[rev-vdW-DF2] zinc-blende gallium monoarsenide (F-43m), (110) face, 4.0 Å thick: ionisation energy = 5.33 eV [experimental value: ionisation energy 5.47 eV ((110) face, 300 K, photoelectric threshold)]
[PBE+D3(BJ)] 1T-NbSe2 (P-3m1), sheet, 1 layer: work function φ = 4.89 eV [experimental value: NbSe2 (P63/mmc): work function 5.9 eV]
[GGA-PBE] CdZnO2 (R3m): unit-cell parameter a = 3.428 Å, unit-cell edge length c = 17.23 Å, density = 5.963 g/cm^3, mean NN distance = 2.049 Å, shortest interatomic distance = 1.967 Å
[GGA-PBE] C15 HfW2, Y at the Hf position (Y_{Hf}), 1 out of 8: density of states within about 0.4 eV of the Fermi energy = 0.520 states/eV per atom
[HSE06@PBE] Cs2RbI3 (I4/mmm): calculated smallest direct gap = 4.864 eV
[GGA-PBEsol] CoCuAl (I4mm), (110) surface, 8.0 Å film: work function φ = 4.77 eV
[PBE0] bismuth oxyselenide (I4/mmm), (100) face, 7.7 Å thick: ionisation energy = 5.61 eV [experimental value: Bi2O2Se (I4/mmm): ionisation energy 5.1 eV (n-type, valence band level)]
[PW91] FeCoPd2 (Pmmm): density of states within about 0.2 eV of the Fermi energy = 1.002 states/eV per atom, ⟨v_F⟩ = 2.722 10⁵ m/s, spin polarization P close to the Fermi level = -72.53 %, largest on-site spin moment = 3.119 μ_B
[SevenNet-l3i5 (machine-learned potential)] Hf2N2S (P63/mmc): atomic volume = 14.3 Å3/atom
[PW91] Ga2CO (P3m1), (11-20) face, 9.9 Å thick (remark: doubtful): work function φ = 4.81 eV
[GGA-PBEsol] In3GaN4 (P3m1), neutral In vacancy (site 1 of 3), 32-atom cell, from the pure elements: E_f = 6.39 eV
[GGA-PBE] PbGeSi6C6Sn2 (Pm): atomic volume = 16.1 Å3/atom
[LDA] NbWTe4 (P-6m2), neutral W vacancy defect (Vac_{W}), 24-atom cell, chemical potentials of the pure elements (remark: doubtful: it includes the strain energy of another functional's geometry): E_f = 2.23 eV
[GGA-PBE] BiSbTe2Se, 2D sheet (remark: doubtful): electron affinity χ = 4.35 eV
[GGA-PBE] PtNiAl3, (11-20)-oriented film, ~8 Å thick, outermost Al replaced by Co: spin polarization P close to the Fermi level = -49.96 %, largest on-site spin moment = 1.877 μ_B
[LDA] Fe4Co (I4/mmm): atomic volume = 10.6 Å3/atom
[GGA-PBE] FeNiSi4 (R-3m), (11-20) face, 7.6 Å thick (remark: doubtful): work function φ = 4.81 eV
[vdW-DF-cx] Hf2TiN3 (C2/m), (100) surface, 6.6 Å film (remark: doubtful: it includes the strain energy of another functional's geometry): surface energy σ = 2.03 J/m^2
[GGA-PBEsol] Ge2SiN4 (Cc), neutral interstitial H (H_{i}), 28-atom supercell: maximum host-atom displacement = 0.119 Å
[r²SCAN] Sn2Ge2Te3Se, 2D sheet (remark: doubtful): ionisation energy = 4.00 eV
[optB88-vdW] Na6PbO5 (I4mm), (100) face, 3.9 Å thick: work function φ = 3.74 eV
[GGA-PBEsol] TiTaNbN3 (Pmm2), neutral Ta vacancy, 24-atom cell: density of states within about 0.4 eV of the Fermi energy = 0.344 states/eV per atom
[LDA] PdNiSi2 (Pmm2), (110) face, 6.8 Å thick: work function φ = 4.95 eV
[GGA-PBEsol] β-tantalum heminitride: unit-cell parameter a = 5.267 Å, unit-cell edge length c = 4.917 Å [experimental value: a = 5.285, c = 4.919 Å (β)]
[MACE-MPA-0 (machine-learned potential)] Pd6SiGe2 (P-6): arithmetic mean of the Voigt and Reuss shear moduli = 41.82 GPa, aggregate Young's modulus Y (VRH) = 114.6 GPa, highest Gamma-point phonon wavenumber of the calculated cell = 300.9 cm⁻¹, ΔH_mix relative to Pd2Si (P-62m) and Pd2Ge (P-62m) = 5.317 meV per atom
[SevenNet-l3i5 (machine-learned potential)] Sc4Ir7Si6 (Im-3m), neutral Si vacancy defect (Vac_{Si}), 34-atom cell, chemical potentials of the pure elements: E_f = 2.58 eV
[GGA-PBE] La3ScGe4Si4 (C222): density of states within about 0.4 eV of the Fermi energy = 0.420 states/eV per atom
[GGA-PBEsol] NbMoB4 (Pmmm), O at the B position (O_{B}) (site 1 of 2), 1 out of 16: density of states within about 0.4 eV of the Fermi energy = 0.370 states/eV per atom
[SCAN] InAlGaN3 (Pmm2), neutral In vacancy defect (Vac_{In}) (site 2 of 2), 24-atom supercell: net spin magnetization integrated over the cell = 3 μ_B, largest on-site spin moment = 0.527 μ_B
[GGA-PBEsol] SrHfO3 (Pnma), Sc substituting for Hf, 1 in 8 (remark: doubtful: the moment doesn't fit the electron count, so bands are partly filled on this k-mesh): net spin magnetization integrated over the cell = 0.821 μ_B, largest on-site spin moment = 0.072 μ_B
[GGA-PBEsol] ThFe2CSi (Cmcm), neutral Si vacancy defect (Vac_{Si}), 30-atom supercell (remark: doubtful): average outward relaxation of the first-neighbor shell around the defect = -0.030 Å, maximum host-atom displacement = 0.133 Å
[rev-vdW-DF2] Zr2SSe3 (Cm): formation energy from the elements = -1.45 eV per atom